## In2TeS4 in #12
r²SCAN+D3(BJ)-ATM+SOC results
atomic volume: 26.3 Å^3/atom

## α-quartz SiO2 in P3221, at 8 GPa
mBEEF results
atomic volume: 11.2 Å^3/atom
experiment: SiO2 (P3221) at ambient pressure: volume 12.54 Å³/atom (diffraction)

## MnPtNi4 intermetallic in #10
PET-OMat-S (machine-learned potential) results
atomic volume: 12.0 Å^3/atom

## half-Heusler ErPdBi
MACE-MPA-0 (machine-learned potential) results
atomic volume: 24.8 Å^3/atom

## HfTaNbRu3 intermetallic in #99
MACE-MPA-0 (machine-learned potential) results
atomic volume: 16.4 Å^3/atom

## titanium selenide (TiSe2) in #60, (001) plane strained biaxially by -0.8%
PET-OMAD-S (machine-learned potential) results
atomic volume: 20.6 Å^3/atom
experiment: unstrained TiSe2 (P-3m1): volume 21.80 Å³/atom (diffraction)

## In3GaP3As in Amm2
r²SCAN+rVV10 results
atomic volume: 24.7 Å^3/atom

## BaSr3SbBr5 in #44
PBEsol results
atomic volume: 36.2 Å^3/atom